First-principles data

Task: estimate the LDA result for aluminum antimonide.
Answer: bulk modulus K 56 GPa
In the lab, it shows a bulk modulus of 58.2 GPa (zincblende).

Task: estimate the PBEsol result for aluminum nitride (under an applied pressure of 6 GPa).
Answer: bulk modulus K 225 GPa
As measured, AlN (wurtzite, P63mc) at ambient pressure has a bulk modulus of 207.9 GPa.

Task: estimate the PBEsol result for ordered Na0.5Li0.5Cl in P4/mmm, tetragonal.
Answer: bulk modulus K 30 GPa

Q: What does PBEsol give for AgAu in P4/mmm?
A: The bulk modulus K is 147 GPa.

Q: What does rigid-ion Morse (force field) give for titanium orthosilicate in F-43m, cubic?
A: The bulk modulus K is 108 GPa.

Task: estimate the PBEsol result for ZrSc2B6 in R-3m.
Answer: bulk modulus K 217 GPa

Q: What does PBEsol give for hexagonal nickel selenide in P63/mmc, hexagonal?
A: The bulk modulus K is 138 GPa.

Q: What does PBEsol give for LiTaF6 in R-3?
A: The bulk modulus K is 5 GPa.

Q: What does PET-OMAD-S (machine-learned potential) give for osarsite (OsAsS) in P21/c, monoclinic?
A: The bulk modulus K is 168 GPa.

Q: What does PBEsol give for HgNa2O2 in I4/mmm, tetragonal?
A: The bulk modulus K is 47 GPa.

Q: What does PET-OMAD-S (machine-learned potential) give for PtCdF6 in R-3, rhombohedral?
A: The bulk modulus K is 28 GPa.

Task: estimate the PET-MAD-S 1.6 (machine-learned potential) result for ordered Sc0.5In0.5N in P-4m2, tetragonal.
Answer: bulk modulus K 136 GPa

Q: What does PBEsol give for HfSiC2 in P3m1?
A: The bulk modulus K is 172 GPa.

Q: What does PBEsol give for TiNiSb in F-43m?
A: The bulk modulus K is 140 GPa.

Task: estimate the PBEsol result for MoPt2-type Pt2W.
Answer: bulk modulus K 326 GPa

Task: estimate the PBEsol result for ordered Zn0.25Cd0.75S in P-43m, cubic.
Answer: bulk modulus K 65 GPa

Task: estimate the PBE result for rock-salt sodium fluoride.
Answer: bulk modulus K 45 GPa
In the lab, it shows a bulk modulus of 46.4 GPa (300 K, Birch equation fit, diamond anvil X-ray diffraction).

Q: What does r²SCAN give for TaTiGe2Si2 in F222?
A: The bulk modulus K is 155 GPa.

Task: estimate the PET-OMAD-S (machine-learned potential) result for MgCdHgS3 in P3m1.
Answer: bulk modulus K 58 GPa

Q: What does PW91 give for AlInO3 in R3m, rhombohedral?
A: The bulk modulus K is 177 GPa.

Task: estimate the PBEsol result for gallium phosphide (biaxially strained by +1.2% in the (001) plane).
Answer: bulk modulus K 80 GPa
Experimentally, unstrained GaP (cubic, F-43m) has a bulk modulus of 89 GPa.

Q: What does PBEsol give for BeCdSSe in R3m, rhombohedral?
A: The bulk modulus K is 66 GPa.

Q: What does PBEsol give for ε-hafnium dihydride?
A: The bulk modulus K is 158 GPa.

Task: estimate the PET-OMAD-S (machine-learned potential) result for α-Ti in P63/mmc (at 15 GPa).
Answer: bulk modulus K 156 GPa
Experiment gives Ti (P63/mmc) at ambient pressure a bulk modulus of 110 GPa (commercial purity).